Task: estimate the r2SCAN result for orthorhombic CsNbB$_{2}$O$_{6}$ in Pmn2$_{1}$.
Answer: volume 14.8 Å³ per atom
As measured, it has a volume of 14.58 Å³/atom (diffraction).

Q: What does r2SCAN give for trigonal Tl$_{6}$Si$_{2}$O$_{7}$ in P-3?
A: The volume is 21.7 Å³ per atom.

Q: What does r2SCAN give for PdPtTl2 in Cmcm?
A: The volume is 20.1 Å³ per atom.

Q: What does r2SCAN give for monoclinic copper niobium oxide Cu$_{5}$Nb$_{4}$O$_{12}$ in C2/m?
A: The volume is 13.5 Å³ per atom.

Q: What does r2SCAN+rVV10 give for monoclinic magnesium nickel oxide MgNiO$_{3}$ in C2/m?
A: The volume is 9.9 Å³ per atom.

Task: estimate the r2SCAN result for Na3LiO2 in Ibam.
Answer: volume 12.4 Å³ per atom

Q: What does r2SCAN give for trigonal vanadium aluminum boride VAlB$_{3}$ in P-3m1?
A: The volume is 9.6 Å³ per atom.

Q: What does r2SCAN give for TiNiPd2 in Cmcm?
A: The volume is 13.7 Å³ per atom.

Task: estimate the r2SCAN+rVV10 result for monoclinic Bi$_{2}$Sc$_{3}$SbO$_{12}$ in P2/c.
Answer: volume 12.2 Å³ per atom

Task: estimate the r2SCAN result for monoclinic calcium manganese nitride Ca$_{2}$MnN$_{2}$ in C2/m.
Answer: volume 15.6 Å³ per atom

Q: What does r2SCAN give for BaZr4N5 in C2/m?
A: The volume is 14.7 Å³ per atom.

Q: What does r2SCANh give for chalcopyrite copper aluminum disulfide?
A: The volume is 18.4 Å³ per atom.
When it is measured, the volume is 18.38 Å³/atom (diffraction).

Q: What does r2SCAN give for hexagonal lithium barium copper arsenide Li$_{3}$Ba$_{4}$CuAs$_{4}$ in P6$_{3}$/mmc?
A: The volume is 26.7 Å³ per atom.

Q: What does PBEsol give for tetragonal iridium thallium arsenide Ir$_{2}$TlAs$_{2}$ in I4/mmm?
A: The volume is 20.7 Å³ per atom.

Q: What does r2SCAN give for monoclinic intermetallic ThCoGa in C2/m?
A: The volume is 19.2 Å³ per atom.

Task: estimate the r2SCAN result for orthorhombic molybdenum zinc silicide Mo$_{3}$ZnSi$_{5}$ in Fdd2.
Answer: volume 13.6 Å³ per atom